| crystal | symmetry | case | method | remark | result | measured |
|---|---|---|---|---|---|---|
| Sr4Ag3Sn | Pmm2, #25 | +3% equibiaxial strain in (001), other strain components zero | TM | - | computed energy band gap 0.00 eV | - |
| Ni3Ga | Fm-3m, #225 | - | LDA | - | density of states N(E) averaged over approximately E_F ± 0.2 eV 0.729 states/eV per atom; average v_F 3.219 10⁵ m/s | - |
| La4Ni3PtO10 | P-1, #2 | (001) biaxial strain, ε = -2% | HSE06 | - | lattice constant a 5.470 angstrom; length of lattice vector b 5.501 angstrom; lattice constant c 7.766 angstrom; D_calc 7.791 g/cm³; mean NN distance 2.036 angstrom; shortest center-to-vertex distance in the Ni coordination polyhedron 1.842 angstrom | - |
| La2Ir3CuGa4 | P-4m2 | +1% biaxial strain in the (110) plane | HSE06 | - | computed energy band gap 0.00 eV | - |
| AsF4 | P1, #1 | - | HSE06+D3(BJ) | - | computed minimum direct energy gap 6.934 eV | - |
| Y3GaO6 | Cmc2_1, #36 | - | r2SCAN | - | lattice constant a 8.850 angstrom; length of lattice vector b 11.10 angstrom; lattice constant c 5.408 angstrom; D_calc 5.407 g/cm³; mean NN distance 2.034 angstrom; shortest center-to-vertex distance in the Y coordination polyhedron 2.194 angstrom | a = 8.843, b = 11.098, c = 5.398 Å (powder, 295 K, X-ray diffraction, on the paper's own axes) |
| Sr2Ge3S8 | C2/m | - | PBEsol | doubtful | m_h* (harmonic average over directions) 0.957 mₑ | - |
| Hg6S2Se3Te | Pm, #6 | - | Stillinger-Weber (force field) | - | lowest optical-branch frequency at the BZ center (negative for an imaginary mode) 38.00 cm-1 | - |
| GeS2 | I-42d | +2% biaxial strain in the (100) plane, other dimensions held | MS0 | doubtful | CBM effective mass 0.97 mₑ | - |
| AuIn4P2 | C2/m, #12 | using the AuSn4P2 cell parameters | r2SCAN | - | mean NN distance 2.625 angstrom; avg. 1NN shell distance (In site) 2.791 angstrom | - |
| TaCu2 | I4/mmm, #139 | - | MS2 | - | E_f 0.10 eV per atom | - |
| LuScH2Br4 | P-62m, #189 | - | HSE06+D3 | - | D_calc 5.416 g/cm³; mean NN distance 2.426 angstrom; lattice constant a 6.342 angstrom; lattice constant c 14.30 angstrom | - |
| Rh5Cu3 | Cmmm, #65 | using the Pt5Cu3 cell parameters | WC | - | computed energy band gap 0.00 eV | - |
| K2VFCl4 | P4/mmm, #123 | - | SevenNet-0 (machine-learned potential) | - | Hill-averaged shear modulus G_H 8.12 GPa; Hill-averaged Young's modulus 21.00 GPa; c11 29.96 GPa; c12 5.43 GPa; c13 10.29 GPa; c33 45.36 GPa | - |
| ordered SnZrS3.5Se0.5 | P3m1, #156 | - | r2SCAN+D3(BJ) | - | volume per atom 23.1 Å³/atom | - |
| LiZrNiIn | P4/nmm, #129 | - | vdW-DF | - | volume per atom 18.2 Å³/atom | - |
| CuClI | P-1, #2 | P-1 ordering, 62% unlike pairs | PBEsol | - | D_calc 4.599 g/cm³; mean NN distance 2.363 angstrom; lattice constant a 6.450 angstrom; length of lattice vector b 7.036 angstrom; lattice constant c 8.110 angstrom | - |
| YBO2Se | Cmc2_1, #36 | uniaxial strain ε = +2.4% along [010] | B1WC | - | computed minimum direct energy gap 3.871 eV | - |
| TiMoIrO9 | P4mm, #99 | - | r2SCAN | - | lattice constant a 3.751 angstrom; lattice constant c 11.77 angstrom; D_calc 4.813 g/cm³; mean NN distance 1.839 angstrom | - |
| AlB2-type VB2 | P6/mmm | on the lattice of MnB2 | vdW-DF2 | - | computed energy band gap 0.00 eV | unstrained VB2 (P6/mmm): band gap = 0 eV (a metal, no gap) |
| Pd6PTe2 | I4mm, #107 | - | HSE06 | - | density of states N(E) averaged over approximately E_F ± 0.2 eV 0.365 states/eV per atom | - |
| ordered Sc0.6Ga0.4N | I-4m2, #119 | - | DD-r2SCANH | - | computed minimum direct energy gap 3.501 eV | - |
| CsMoTeO6 | P312, #149 | - | MACE-MPA-0 (machine-learned potential) | - | incompressibility 49 GPa | - |
| Hf3NbMn4 | Pmmm, #47 | - | BEEF-vdW | - | density of states N(E) averaged over approximately E_F ± 0.2 eV 1.057 states/eV per atom | - |
| hexagonal SrNiO3 | P63/mmc | at 6 GPa | r2SCAN+rVV10 | - | volume per atom 11.1 Å³/atom | - |
| La2Ru3CoPb4 | P-4m2 | - | r2SCAN | - | density of states N(E) averaged over approximately E_F ± 0.2 eV 0.564 states/eV per atom; Hill-averaged shear modulus G_H 24.98 GPa; Hill-averaged Young's modulus 68.68 GPa; c11 115.0 GPa; c12 86.56 GPa; c13 70.20 GPa | - |
| PN2Cl5 | P1, #1 | - | LDA | doubtful | CBM effective mass 3.24 mₑ | - |
| ordered In0.75Ga0.25P0.75Sb0.25 | Amm2, #38 | - | MACE-MPA-0 (machine-learned potential) | - | volume per atom 27.2 Å³/atom | - |
| Hf3CdHg2Ga6 | C2/m, #12 | at p = 3 GPa | r2SCAN | - | lattice constant a 9.932 angstrom; length of lattice vector b 5.951 angstrom; lattice constant c 7.143 angstrom; D_calc 11.56 g/cm³; mean NN distance 2.881 angstrom; shortest center-to-vertex distance in the Hg coordination polyhedron 2.892 angstrom | - |
| AgAsF4 | Pmn2_1, #31 | - | PBEsol | doubtful | m_h* (harmonic average over directions) 4.345 mₑ | - |
| MoPd4 | R-3m | - | MACE-MPA-0 (machine-learned potential) | - | E_f -0.04 eV per atom | - |
| Ru3Co2Ni5 | R-3m, #166 | - | PBEsol | - | density of states N(E) averaged over approximately E_F ± 0.2 eV 1.489 states/eV per atom; DOS spin polarization near E_F -6.07 %; max. atomic spin moment m_s 1.053 μ_B | - |